First-principles data

CrRu(BO3)2 (space group R-3) by r2SCAN+U → maximum magnetic moment on an individual atom 2.48 Bohr magnetons, J_s 0.26 T, ferromagnetic stabilization energy relative to the lowest competing magnetic order -29 meV per magnetic atom
B2Pu (space group P6/mmm) by r²SCAN → maximum magnetic moment on an individual atom 4.21 Bohr magnetons, J_s 0.00 T, spin polarization ratio at the Fermi energy (absolute value) 0.00 %, ferromagnetic stabilization energy relative to the lowest competing magnetic order -122 meV per magnetic atom
MgSc3CrZr3N8 (space group Pmmm) by r²SCAN → maximum magnetic moment on an individual atom 2.60 Bohr magnetons, J_s 0.00 T, spin polarization ratio at the Fermi energy (absolute value) 0.00 %, ferromagnetic stabilization energy relative to the lowest competing magnetic order -10 meV per magnetic atom
Nb3O5V (space group P2_1/m) by r2SCAN+U → maximum magnetic moment on an individual atom 2.06 Bohr magnetons, J_s 0.00 T, spin polarization ratio at the Fermi energy (absolute value) 0.00 %, ferromagnetic stabilization energy relative to the lowest competing magnetic order -138 meV per magnetic atom
cubic CsFeO2 by r2SCAN+U → maximum magnetic moment on an individual atom 3.64 Bohr magnetons, J_s 0.00 T, ferromagnetic stabilization energy relative to the lowest competing magnetic order -399 meV per magnetic atom [observed: CsFeO2 (Pbca): ordered moment = 3.9 μB (for Fe, neutron powder diffraction)]
Ca3Cr2O8 (space group C2/c) by HSE (remark: the magnetic order is undecided) → maximum magnetic moment on an individual atom 0.76 Bohr magnetons, J_s 0.00 T, ferromagnetic stabilization energy relative to the lowest competing magnetic order -0.7 meV per magnetic atom
Mn3O8Pb2 (space group P2_13) by r²SCAN (remark: the magnetic order is undecided) → maximum magnetic moment on an individual atom 2.44 Bohr magnetons, J_s 0.00 T, ferromagnetic stabilization energy relative to the lowest competing magnetic order -9 meV per magnetic atom
AgO4PbZn2 (space group I-42m) by r²SCAN (remark: the magnetic order is undecided) → maximum magnetic moment on an individual atom 0.15 Bohr magnetons, J_s 0.08 T, spin polarization ratio at the Fermi energy (absolute value) 50 %